LiRu2As (Fm-3m, No. 225) by r²SCAN -> E_f -0.20 eV atom⁻¹
Re2Sb4O13 (P21/c) by r²SCAN+rVV10 -> E_f -1.56 eV atom⁻¹
PdBrCl (P21/c) by r²SCAN+rVV10 -> E_f -0.55 eV atom⁻¹
Rb3V5O14 (P31m, No. 157) by r²SCAN -> E_f -2.52 eV atom⁻¹
LaOs3Si2 (P6/mmm, No. 191) by r²SCAN -> E_f -0.44 eV atom⁻¹
RuIrP (F-43m, No. 216) by PBEsol -> E_f -0.40 eV atom⁻¹
Zr5Ir3N (I4/mcm, No. 140) by r²SCAN -> E_f -0.97 eV atom⁻¹
K4S3Cl2 (Pnma, No. 62) by r²SCAN+rVV10 -> E_f -1.53 eV atom⁻¹
TlRe3Se4Cl2 (P-1) by r²SCAN+rVV10 -> E_f -0.73 eV atom⁻¹
antifluorite distrontium silicide by r²SCAN -> E_f -0.46 eV atom⁻¹; vs observed: Sr2Si (Pnma): formation enthalpy -119.1 kJ/mol (powder, 298 K, Knudsen effusion mass spectrometry and weight loss)
LiSrIn4 (Cmcm, No. 63) by r²SCAN -> E_f -0.40 eV atom⁻¹
KHfF5 (Pnma, No. 62) by r²SCAN -> E_f -3.85 eV atom⁻¹
Ca3PN (Pm-3m) by r²SCAN -> E_f -1.22 eV atom⁻¹
thallium hexafluorogermanate (P-3m1, No. 164) by r²SCAN+rVV10 -> E_f -2.49 eV atom⁻¹
Sb2O3 (Pccn) by HSE06+D3 -> E_f -1.30 eV atom⁻¹; vs observed: formation enthalpy -1417 kJ/mol for Sb4O6 (orthorhombic, single crystal, 298 K)
ScRhSb (F-43m) by PBEsol -> E_f -0.96 eV atom⁻¹
zinc germanium arsenide (P-4m2, No. 115) by HSE06 -> E_f -0.20 eV atom⁻¹; vs observed: ZnGeAs2 (I-42d): formation enthalpy -73.2 kJ/mol
Li2MgBi2 (P-3m1) by r²SCAN+rVV10 -> E_f -0.29 eV atom⁻¹
Li5Ir2PdPt2 (Amm2, No. 38) by r²SCAN+rVV10 -> E_f -0.37 eV atom⁻¹
YCo2B2C (I4/mmm, No. 139) by r²SCAN -> E_f -0.42 eV atom⁻¹
AgH3F4 (C2/m) by r²SCAN+D4 -> E_f -1.53 eV atom⁻¹
monoclinic LiYO2 (P2_1/c, No. 14) by r²SCAN+rVV10 -> E_f -3.19 eV atom⁻¹
ordered LiIn0.5Ga0.5 (F-43m, No. 216) by r²SCAN -> E_f -0.34 eV atom⁻¹
TiO2-II (Pbcn) by r²SCAN -> E_f -3.32 eV atom⁻¹; vs observed: TiO2 (phase not stated): formation enthalpy -944 kJ/mol (298 K)
SiSeS (Pna2_1, No. 33) by r²SCAN+rVV10 -> E_f -0.59 eV atom⁻¹
Si(NH2)F3 (C222_1, No. 20) by r²SCAN+rVV10 -> E_f -2.12 eV atom⁻¹
Pd2PtCdPb2 (Cmmm, No. 65), treated as non-magnetic by r²SCAN -> E_f -0.27 eV atom⁻¹
LiBa2Au (R3m, No. 160) by r²SCAN -> E_f -0.42 eV atom⁻¹
HgSbS2Br (C2/m) by HSE06+D3 -> E_f -0.37 eV atom⁻¹
CsAgCl2 (P4/nmm, No. 129) by r²SCAN -> E_f -1.47 eV atom⁻¹
RbSeH (P4/nmm, No. 129) by r²SCAN+rVV10 -> E_f -0.81 eV atom⁻¹
LaCuPb (P6_3mc, No. 186) by r²SCAN -> E_f -0.54 eV atom⁻¹